B2 TiPd (Pm$\bar{3}$m, #221), at 5 GPa
functional: r2SCAN meta-GGA
lattice constant a: 3.128 Å
density: 8.371 g/cm³
mean distance to the nearest neighbour: 2.709 Å
shortest distance from Ti to its first shell of neighbours: 2.709 Å
longest distance from Ti to its first shell of neighbours: 2.709 Å
change in volume: -2.771 %
experiment: TiPd (Pm-3m) at ambient pressure: a = 3.18 Å (diffraction)

Mn$_2$CoS$_2$O$_4$ (Cm, #8), +1.6% uniaxial strain along [010], other dimensions held
functional: HSE06 hybrid DFT
computed band gap: 0.00 eV

C$_4$H$_6$S$_2$ (P2$_1$/c, #14)
functional: PET-OMAD-S+D3(BJ) (machine-learned potential)
volume: 10.5 Å³ per atom

LaZnSbS (R-3m)
functional: MACE-MPA-0 (machine-learned potential)
shear modulus (Hill average): 16.52 GPa
Young's modulus (Hill average): 44.80 GPa
elastic constant C11: 81.68 GPa
elastic constant C12: 46.47 GPa
elastic constant C13: 32.34 GPa
elastic constant C33: 81.98 GPa